DFT results

GaAl2P3 [I-4m2], +1.6% uniaxial strain along [001] | WC | calculated electronic band gap: 1.39 eV
MgCu2Ge [No. 225] | r2SCAN | V/N: 14.0 A^3/atom
L12 Pt3Sn [Pm-3m], +1% biaxial strain in the (001) plane | PBEsol | V/N: 16.2 A^3/atom [measured: unstrained Pt3Sn (Pm-3m): volume = 16.00 Å³/atom (diffraction)]
indium monophosphide (InP), uniaxial strain ∥ [001]: +3%, transverse dimensions constant | PBE | calculated direct gap E_g,dir: 0.229 eV [measured: InP (F-43m): band gap = 1.3 eV (p-type)]
L21 ScCu2In | LDA | D(E) averaged from about 0.2 eV below to about 0.2 eV above E_F: 0.346 states/eV per atom | average band velocity magnitude at E_F: 6.168 10⁵ m/s
metallic silver (Ag), -2% equibiaxial strain in (001) | EAM (force field) | V/N: 16.9 A^3/atom [measured: unstrained Ag (Fm-3m): volume = 17.05 Å³/atom (293 K, diffraction)]
HfPtSi [No. 216] | PET-OMAD-S (machine-learned potential) | G_H: 59.65 GPa | Hill-averaged Young's modulus: 158.7 GPa | second-order elastic constant C11: 217.9 GPa | second-order elastic constant C12: 124.3 GPa | second-order elastic constant C44: 70.11 GPa | Poisson's ratio from the Hill-averaged bulk and shear moduli: 0.330
molybdenum (Mo), +2% uniaxial deformation along [111] | revPBE | ab-plane ρ × λ: 6.259 10⁻¹⁶ Ω m² | ρλ along the c-axis: 6.198 10⁻¹⁶ Ω m² | strain energy: 5.279 meV atom⁻¹ | uniaxial tensile stress (negative in compression): 4.728 GPa